DFT results

TiGaIn3Fe6MnO18 [P3] was studied in r2SCAN+U, where its volume equals 10.8 Å³ per atom.

Within r2SCAN+rVV10, Sn2MoTe5 [P-1] is found to have a volume of 30.0 Å³ per atom.

TbTiTaN4 [Pnma] was studied in r²SCAN, where its volume equals 11.5 Å³ per atom.

U5Co3Ni [P3m1] was studied in r²SCAN, where its volume equals 15.5 Å³ per atom.

ferberite (FeWO4) [P2/c] was studied in r2SCAN+U, where its volume equals 11.3 Å³ per atom. Experimentally, it has a volume of 11.31 Å³/atom (diffraction).

FeMgAs [P4/nmm] was studied in r²SCAN, where its volume equals 16.2 Å³ per atom.

Within r2SCAN+U, PdNiBa2O5 [C2/m] is found to have a volume of 15.8 Å³ per atom.

Within r2SCAN+U, LaTi7O12 [Pca21] is found to have a volume of 11.8 Å³ per atom.

Within r2SCAN+rVV10, AlMgPO [P2] is found to have a volume of 15.3 Å³ per atom.

Within r2SCAN+rVV10, LiMg2BiTe [I212121] is found to have a volume of 29.1 Å³ per atom.

Within r2SCAN+rVV10, ScLaC2 [C2/m] (no spin) is found to have a volume of 17.2 Å³ per atom.

Within r2SCAN+U, Cr3Al8O15 [P2/m] is found to have a volume of 9.9 Å³ per atom.

Within r²SCAN, Sc2Re [Cmcm] is found to have a volume of 19.8 Å³ per atom.

Within r²SCAN, Sc3N [C2/m] is found to have a volume of 18.6 Å³ per atom.

Ca2TiSe4 [Pbam] was studied in r²SCAN, where its volume equals 24.7 Å³ per atom.

Sc2MoN4 [P4/nmm] was studied in r²SCAN, where its volume equals 11.9 Å³ per atom.

FeSiO3 [P2_1/c] was studied in r2SCAN+rVV10, where its volume equals 10.8 Å³ per atom. As measured, FeSiO3 (Pbca) has a volume of 10.94 Å³/atom (297 K, diffraction).

Nb6Si [Pmmn] (no spin) was studied in r²SCAN, where its volume equals 18.0 Å³ per atom.

FeY4As4O [P2_1/m] was studied in r2SCAN+rVV10, where its volume equals 21.9 Å³ per atom.

Cr7Ni6LaO18 [R-3] was studied in HSE, where its volume equals 9.9 Å³ per atom.

Within r²SCAN, Sc5C2 [P-3m1] (no spin) is found to have a volume of 18.8 Å³ per atom.

Ba2HF3 [Pn-3m] was studied in r²SCAN, where its volume equals 20.0 Å³ per atom.

KNi2O4 [P21/m] was studied in r2SCAN+U, where its volume equals 12.5 Å³ per atom.

Within r²SCAN, SrScRhS4 [P21/m] is found to have a volume of 22.6 Å³ per atom.